Calculations on ordered In0.5Ga0.5S0.5Se0.5 (R3m) with HSE06@PBE yield a computed minimum direct energy gap of 1.056 eV.
With r2SCAN+rVV10, we obtain for a substitutional fluorine impurity at the oxygen site (3-fold site) in manganite (HMnO2) (substituted fraction x = 1/16) a computed largest spacing between adjacent energy levels near the Fermi level of 0.672 eV and a computed energy gap between occupied and unoccupied states of 0.000 eV.
With PBEsol, we obtain for the (111) facet of CaF2-type CoSi2 (film thickness 15.3 Å) a mean density of states in a window of roughly ±0.2 eV centred on E_F of 0.450 states/eV per atom.
With PBE, we obtain for the (11-20) facet of RbScO2 (R-3m) (film thickness 6.4 Å) (remark: doubtful: it includes the strain energy of another functional's geometry) an E_surf of 0.56 J m⁻².
Calculations on ordered AgTa0.5Nb0.5O3 (R3) with PBEsol yield a computed E_g of 1.72 eV.
With PBE, we obtain for the (100) facet of LiZnPS4 (I-4) (film thickness 14.3 Å) (remark: doubtful: it includes the strain energy of another functional's geometry) an E_surf of 0.32 J m⁻².
With PBE, we obtain for the (110) facet of chalcopyrite CuInSe2 (film thickness 6.1 Å) an E_vac − E_VBM of 4.91 eV. Experiment gives CuInSe2 (I-42d) an ionisation energy of 5.65 eV (single crystal, (011) face, photoelectron spectroscopy).
With rVV10, we obtain for C (Fmmm) (remark: doubtful) a unit-cell edge length c of 6.744 angstrom. When it is measured, a = 2.456, b = 4.254, c = 6.696 Å (diffraction, on the paper's own axes).
With PET-OMat-S+D3(BJ) (machine-learned potential), we obtain for ordered W0.5Mo0.5S0.5Se1.5 (Pmn2_1) (remark: without LO-TO splitting) a highest optical phonon frequency at Γ of 400 cm⁻¹.
Calculations on PdAuSn8 (C222) with PET-OMAD-S (machine-learned potential) yield an atomic volume of 24.1 Å^3/atom.
With r2SCAN+D4, we obtain for a 2D sheet of ordered Sr0.5Ca0.5CdBr4 an E_vac − E_VBM of 7.80 eV.
Calculations on a substitutional nitrogen impurity at the oxygen site (site 1 of 4) in Ruddlesden–Popper Li2SrNb2O7 (Cmcm) (substituted fraction x = 1/14) with PBE yield a computed largest spacing between adjacent energy levels near the Fermi level of 0.603 eV and a computed energy gap between occupied and unoccupied states of 0.000 eV.
Calculations on Zn substituting for In (site 2 of 3) in InAlN2 (P3m1) (11.1% Zn) with HSE06 yield a computed largest spacing between adjacent energy levels near the Fermi level of 1.447 eV and a computed energy gap between occupied and unoccupied states of 0.000 eV. Measurements on Al0.5In0.5N (alloy, wurtzite, P63mc) find an optical gap of 2.56 eV (film, sputtered on sapphire, degenerate n-type 10^20-10^21 cm-3, Burstein-Moss shifted).
With PBEsol, we obtain for the (110) facet of CoNiSi2 (Pmc2_1) (film thickness 8.2 Å) an average nearest-neighbor distance ⟨d_NN⟩ of 2.225 angstrom, a height difference between the highest and lowest nuclei in the film of 6.765 angstrom and a shortest interatomic distance of 2.193 angstrom.
Calculations on the (010) facet of AlBNAs (Cm) (film thickness 5.3 Å) with r2SCAN (remark: doubtful: the cells may differ in a second way, such as a distortion that only some of them made, so their differences needn't come from the stated change) yield an E_vac − E_VBM of 5.43 eV.
With PBE, we obtain for a neutral Ga-on-As antisite in CuAu-I ordered InGaAs2 (P-4m2) (under +1.5% of biaxial strain in the (001) plane, 32-atom cell) an average outward relaxation of the first-neighbor shell around the defect of -0.006 angstrom and a maximum atomic displacement in the host lattice of 0.145 angstrom.
With r2SCAN, we obtain for the (110) facet of SrMgSe2 (P4/mmm) (film thickness 5.9 Å) a conduction band minimum below the vacuum level of 2.92 eV.
Calculations on YTaO4 (C2/m) with PBE yield a bulk modulus of 147 GPa.
Calculations on the (11-20) facet of InF3 (R-3c) (film thickness 8.1 Å) with LDA yield an E_vac − E_VBM of 9.71 eV.
Calculations on a 2D sheet of Cr4SO3Br4 with PBEsol (remark: doubtful) yield an E_vac − E_VBM of 5.51 eV.
Calculations on the (110) facet of orthorhombic tridymite (SiO2) (C222_1) (film thickness 4.4 Å) with PBEsol yield an E_surf of 0.57 J m⁻². In experiments on SiO2 (amorphous), the mean surface energy is 0.259 J/m² (296 K, heat of solution).
With r2SCAN+D3(BJ), we obtain for a substitutional antimony impurity at the tellurium site in PtTe (R-3m) (substituted fraction x = 1/14) a mean density of states in a window of roughly ±0.4 eV centred on E_F of 0.430 states/eV per atom.
With LDA, we obtain for a 2D sheet of HfSSe (P2/m) (thickness 1 layer) a conduction band minimum below the vacuum level of 5.47 eV.
Calculations on the (010) facet of Ti2HfCN2 (Imm2) (film thickness 4.3 Å) with r2SCAN yield a computed E_g of 0.00 eV.